{"formula": "cubic Cs₂AgSbCl₆", "case": "r2SCAN+rVV10 optimized structure", "xc": "DD-r²SCANH with spin-orbit coupling", "calculated VBM–CBM gap [eV]": 2.89}
{"formula": "thallium gallium telluride (TlGaTe₂)", "sg": "I4/mcm", "xc": "BEEF-vdW", "longitudinal sound velocity [km/s]": 2.35, "transverse sound velocity [km/s]": 1.34, "characteristic Debye temperature Θ [K]": 135, "expt.": "Debye temperature = 155 K (TlSe type)"}
{"formula": "alpha-CuInSe₂", "xc": "LAK", "ΔEf [eV per atom]": -0.62, "expt.": "formation enthalpy = -200 kJ/mol"}
{"formula": "NaNO₂", "sg": "Imm2", "xc": "SCAN", "elastic tensor component C33 [GPa]": 79.2, "elastic tensor component C44 [GPa]": 16.3, "elastic tensor component C66 [GPa]": 10.5}
{"formula": "sulvanite Cu₃VS₄", "sg": "P4̄3m", "xc": "optB86b-vdW", "ΔEf [eV per atom]": -0.62}
{"formula": "sanbornite (BaSi₂O₅)", "xc": "r²SCANh", "calculated VBM–CBM gap [eV]": 6.38}
{"formula": "Tl6SI4", "sg": "P4/mnc", "xc": "OFR2", "atomic volume [Å³ per atom]": 36.3, "expt.": "volume = 36.69 Å³/atom (293 K, diffraction)"}
{"formula": "rocksalt ThC", "xc": "HSE06, corrected for spin-orbit coupling", "ΔEf [eV per atom]": -0.40, "expt.": "formation enthalpy = -123.8 kJ/mol (298 K, standard enthalpy of formation)"}
{"formula": "beta-SrCN₂", "sg": "R3̄m", "xc": "r²SCAN+D4", "atomic volume [Å³ per atom]": 17.1, "expt.": "volume = 17.12 Å³/atom (293 K, diffraction)"}
{"formula": "KTiO(AsO4)", "sg": "Pna21", "xc": "HSEsol", "calculated VBM–CBM gap [eV]": 4.98, "expt.": "optical gap = 3.15 eV (along c, polarized transmission)"}
{"formula": "YNi2B2C", "sg": "I4/mmm", "xc": "RPBE", "longitudinal sound velocity [km/s]": 6.70, "transverse sound velocity [km/s]": 3.47, "characteristic Debye temperature Θ [K]": 514, "expt.": "Debye temperature = 490 K (calorimetric, specific heat)"}
{"formula": "yttrium molybdenum oxide (Y₂Mo₄O₁₅)", "sg": "P2₁/c", "xc": "r2SCAN", "ΔEf [eV per atom]": -2.61}
{"formula": "lithium barium tantalum oxide (LiBa₄Ta₃O₁₂)", "sg": "P6₃mc", "xc": "PBE", "atomic volume [Å³ per atom]": 14.2, "expt.": "volume = 13.91 Å³/atom (diffraction)"}
{"formula": "Tl2SnS3", "sg": "C2/m", "xc": "r2SCAN", "calculated VBM–CBM gap [eV]": 1.21, "expt.": "band gap = 1.44 eV (monoclinic)"}
{"formula": "BiTeI", "sg": "P3m1", "xc": "PBE", "atomic volume [Å³ per atom]": 42.9}
{"formula": "Li₂WO₃(TeO₃)", "sg": "P2₁/c", "xc": "revPBE", "unit cell dimension a [Å]": 5.491, "unit-cell edge length b [Å]": 13.538, "unit-cell parameter c [Å]": 8.723, "beta [deg]": 124.58}
{"formula": "Rb₃Sb₂Br₉", "sg": "P3̄m1", "xc": "RPBE", "unit cell dimension a [Å]": 8.347, "unit-cell parameter c [Å]": 10.203, "expt.": "a = 7.939, c = 9.718 Å (diffraction)"}
{"formula": "rocksalt CsH", "xc": "BEEF-vdW", "bulk modulus K [GPa]": 9, "expt.": "bulk modulus = 7.6 GPa (X-ray diffraction)"}
{"formula": "cerussite (PbCO3)", "sg": "Pnma", "xc": "r²SCAN+rVV10, corrected for spin-orbit coupling", "ΔEf [eV per atom]": -1.46, "expt.": "formation enthalpy = -700 kJ/mol (cerussite, 298 K)"}
{"formula": "Bi₂I₄O₁₃", "sg": "P2₁2₁2₁", "xc": "r2SCAN", "ΔEf [eV per atom]": -0.64}
{"formula": "intermetallic Fe₂MnGa", "sg": "Fm3̄m", "xc": "HSE06+D3", "calculated VBM–CBM gap [eV]": 0.00}
{"formula": "Na₃WO₄Cl", "sg": "P4/nmm", "xc": "LAK", "calculated VBM–CBM gap [eV]": 5.25}
{"formula": "CdP4", "sg": "P21/c", "xc": "rev-vdW-DF2", "unit cell dimension a [Å]": 5.278, "unit-cell edge length b [Å]": 5.167, "unit-cell parameter c [Å]": 7.668, "beta [deg]": 99.42, "expt.": "a = 5.27, b = 5.19, c = 7.66 Å (X-ray diffraction, on the paper's own axes)"}
{"formula": "L12 ZrRh₃", "xc": "HSEsol", "bulk modulus K [GPa]": 257}